Calculated properties

Q: What does DFT (PBEsol) give for tetragonal Re4ScSi2 (P4_2/mnm)?
A: The volume is 15.3 Å3/atom.

Task: estimate the r²SCAN+rVV10 result for rhombohedral NbTaC2 (R-3m).
Answer: volume 11.1 Å3/atom

Q: What does DFT (r2SCAN) give for hexagonal V15N16 (P-6m2)?
A: The volume is 8.5 Å3/atom.

Task: estimate the DFT (r2SCAN) result for trigonal Zr2LiN3 (P-3m1).
Answer: volume 11.9 Å3/atom

Q: What does DFT (r2SCAN) give for Na2Ba3Ca5B6N12 (P-1)?
A: The volume is 15.2 Å3/atom.

Task: estimate the DFT (r2SCAN) result for monoclinic WSb2O6 (P2_1/c).
Answer: volume 14.0 Å3/atom
Experimentally, WSb2O6 (P-1) has a volume of 14.04 Å³/atom (295 K, diffraction).

Task: estimate the DFT (r2SCAN) result for orthorhombic CuKCO3 (Cmce).
Answer: volume 13.7 Å3/atom

Q: What does DFT (r2SCAN) give for Nd2Sc13Hf15N30 (C2/m)?
A: The volume is 11.8 Å3/atom.

Task: estimate the DFT (r2SCAN) result for tetragonal Be6Co8Sr2NaSi2 (P4/mmm).
Answer: volume 14.4 Å3/atom

Task: estimate the r²SCAN+rVV10 result for AsSeF (Pmn21).
Answer: volume 23.1 Å3/atom

Q: What does DFT (r2SCAN) give for trigonal Sn6Sc10N (P-31m)?
A: The volume is 21.7 Å3/atom.

Q: What does DFT (r2SCAN) give for D019 Ga3Pu?
A: The volume is 19.5 Å3/atom.

Task: estimate the DFT (r2SCAN) result for monoclinic Al16Ir19Si26 (C2).
Answer: volume 15.1 Å3/atom

Task: estimate the hybrid DFT (HSE06) result for Sr2Bi2O5 (P21/m).
Answer: volume 19.2 Å3/atom

Q: What does r²SCAN+rVV10 give for cubic IrCa2 (Fm-3m)?
A: The volume is 26.2 Å3/atom.

Q: What does DFT (r2SCAN) give for rhombohedral Hf4InS8 (R-3m)?
A: The volume is 26.6 Å3/atom.

Task: estimate the r²SCAN+U+rVV10 result for monoclinic CuBi3O5 (P2_1/m).
Answer: volume 16.9 Å3/atom

Task: estimate the DFT (r2SCAN) result for rhombohedral BiGa4In9P12 (R3).
Answer: volume 24.8 Å3/atom

Q: What does DFT (r2SCAN) give for tetragonal AlZn2AgSe4 (I-42m)?
A: The volume is 23.7 Å3/atom.

Task: estimate the DFT (r2SCAN) result for CeBiHf10O24 (P1).
Answer: volume 12.0 Å3/atom

Q: What does DFT (r2SCAN) give for triclinic InAgSr4Te2O12 (P-1)?
A: The volume is 13.8 Å3/atom.

Task: estimate the DFT (r2SCAN) result for trigonal TaHf2C3 (P-3m1).
Answer: volume 12.0 Å3/atom

Task: estimate the DFT (r2SCAN) result for Nb4Si3P5 (P-42m).
Answer: volume 15.1 Å3/atom

Task: estimate the DFT (r2SCAN) result for rhombohedral Ni2LiSi4 (R-3m).
Answer: volume 14.4 Å3/atom